{"formula": "hexagonal MgHfO₂", "sg": "P6₃/mmc, no. 194", "xc": "r²SCAN", "volume [A^3/atom]": 10.6}
{"formula": "cubic GeTe", "sg": "Fm3̄m, no. 225", "measured": "GeTe (R3m): formation enthalpy -33.5 kJ/mol", "xc": "r2SCAN+D4", "enthalpy of formation [eV atom⁻¹]": -0.01}
{"formula": "orthorhombic RbMn₂ScTe₄", "sg": "Cmme, no. 67", "xc": "PBE, unrelaxed", "mean altermagnetic band splitting calculated with PBE [eV]": 0.074, "PBE maximum altermagnetic splitting ΔE_max [eV]": 0.37, "maximum local magnetic moment (PBE) [μ_B]": 4.05}
{"formula": "trigonal NaLi₂FeF₆", "sg": "P3̄1c, no. 163", "xc": "r2SCAN+U", "maximum local magnetic moment [μ_B]": 4.08, "net magnetization [T]": 0.00, "energetic preference for ferromagnetism over the lowest-lying alternative ordering [meV per magnetic atom]": -1}
{"formula": "Sc3Co2Si3", "sg": "Cmcm", "xc": "r²SCAN", "volume [A^3/atom]": 15.6}
{"formula": "monoclinic Na₃AgCrO₅", "sg": "P2₁/m, no. 11", "xc": "r2SCAN+U", "density [g/cc]": 3.30, "energy relative to competing phases [meV per atom]": 50}
{"formula": "tetragonal NaAgCu₂Se₂", "sg": "P4mm, no. 99", "xc": "r²SCAN", "magnetization M [μB/atom]": 0.00}
{"formula": "monoclinic AcOI₂", "sg": "C2/m, no. 12", "xc": "r2SCAN+rVV10", "volume [A^3/atom]": 31.8}
{"formula": "tetragonal AcAu₂", "sg": "I4₁/amd, no. 141", "xc": "r²SCAN", "enthalpy of formation [eV atom⁻¹]": -0.88}
{"formula": "orthorhombic MnZn", "sg": "Pmma, no. 51", "measured": "Mn0.50Zn0.50 (alloy, β1, CsCl type, Pm-3m): ordered moment 3.4 μB (for Mn, canted, total Mn moment, neutron diffraction)", "xc": "r²SCAN", "maximum local magnetic moment [μ_B]": 3.80, "net magnetization [T]": 0.00, "modulus of the electron spin polarization P(EF) [%]": 0.0, "energetic preference for ferromagnetism over the lowest-lying alternative ordering [meV per magnetic atom]": -33}
{"formula": "trigonal K₂AuAs", "sg": "P3̄m1, no. 164", "xc": "HSE06", "calculated min. direct gap [eV]": 0.84}
{"formula": "monoclinic Sr₂CoPoO₆", "sg": "P2₁/c, no. 14", "xc": "r2SCAN+U", "density [g/cc]": 6.68, "energy relative to competing phases [meV per atom]": 20}
{"formula": "orthorhombic Li₂CaGeO₄", "sg": "Pmn2₁, no. 31", "xc": "r²SCAN", "enthalpy of formation [eV atom⁻¹]": -2.44}
{"formula": "NaEuPO4", "sg": "Ama2", "xc": "r2SCAN+U, with Eu²⁺ and U = 5 eV", "energy gap Eg including the 4f states at the r2SCAN+U level [eV]": 3.13}
{"formula": "hexagonal Li₃Eu₃Pb₂Bi", "sg": "P6̄m2, no. 187", "xc": "r²SCAN", "enthalpy of formation [eV atom⁻¹]": -0.71}
{"formula": "cubic KTaO₃", "xc": "G0W0@r2SCAN", "calculated difference between the direct and fundamental G0W0 band gaps without excitonic effects [eV]": 0.71}
{"formula": "Cs6NaSbTe", "sg": "P-6", "xc": "PBE", "calculated min. direct gap [eV]": 0.46}
{"formula": "rhombohedral Sr₃TeO₆", "sg": "R3̄, no. 148", "measured": "Sr3TeO6 (P-1): volume 14.36 Å³/atom (296 K, diffraction)", "xc": "PBE", "volume [A^3/atom]": 16.7}
{"formula": "hexagonal MgI₂", "sg": "P6₃mc, no. 186", "measured": "MgI2 (trigonal, P-3m1): formation enthalpy -364 kJ/mol", "xc": "r2SCAN+rVV10", "enthalpy of formation [eV atom⁻¹]": -1.22}
{"formula": "monoclinic W₂O₃F₆", "sg": "C2, no. 5", "xc": "r2SCAN+U+rVV10", "density [g/cc]": 6.26, "energy relative to competing phases [meV per atom]": 4}
{"formula": "AlZrO2N", "sg": "P3m1", "xc": "HSE06", "calculated band-gap energy [eV]": 3.81}
{"formula": "GdTa2B6", "sg": "P6/mmm", "xc": "PBE", "maximum local magnetic moment [μ_B]": 6.85, "net magnetization [T]": 0.00, "modulus of the electron spin polarization P(EF) [%]": 0.0, "energetic preference for ferromagnetism over the lowest-lying alternative ordering [meV per magnetic atom]": -1}
{"formula": "rhombohedral MnRuCl₆", "sg": "R3̄, no. 148", "xc": "r2SCAN+U", "volume [A^3/atom]": 22.2}
{"formula": "trigonal Cs₂SiF₆", "sg": "P3̄m1, no. 164", "xc": "r²SCAN", "density [g/cc]": 4.32, "cohesive energy [eV atom⁻¹]": 4.65}
{"formula": "orthorhombic K₂VAs₂", "sg": "Ibam, no. 72", "xc": "r²SCAN", "volume [A^3/atom]": 30.0}
{"formula": "hexagonal BaHfTe₃", "sg": "P6₃mc, no. 186", "xc": "HSEsol", "density [g/cc]": 6.80, "energy relative to competing phases [meV per atom]": 84}
{"formula": "tetragonal Ag₃CrO₄Cl", "sg": "P4/nmm, no. 129", "xc": "HSE06", "calculated min. direct gap [eV]": 2.60}
{"formula": "K3Ta(O2)4", "sg": "I-42m", "xc": "HSE06", "calculated min. direct gap [eV]": 5.67}
{"formula": "vacancy-ordered double perovskite Rb2PtBr6", "sg": "Fm-3m", "xc": "PBE", "density [g/cc]": 4.51, "energy relative to competing phases [meV per atom]": -100, "cohesive energy [eV atom⁻¹]": 2.74}
{"formula": "monoclinic CsThBrCl₄", "sg": "P2₁/c, no. 14", "xc": "r2SCAN+rVV10", "density [g/cc]": 4.05, "energy relative to competing phases [meV per atom]": 24, "cohesive energy [eV atom⁻¹]": 4.42}
{"formula": "orthorhombic BaCu₂SnSe₄", "sg": "Ama2, no. 40", "measured": "density 5.555 g/cm³ (orthorhombic, X-ray density)", "xc": "r2SCAN+rVV10", "density [g/cc]": 5.56, "energy relative to competing phases [meV per atom]": 4, "cohesive energy [eV atom⁻¹]": 3.97}
{"formula": "Bi2CdSe4", "sg": "C2/m", "xc": "r2SCAN+rVV10", "O₂ mass uptake (step 1) [%]": 3.8}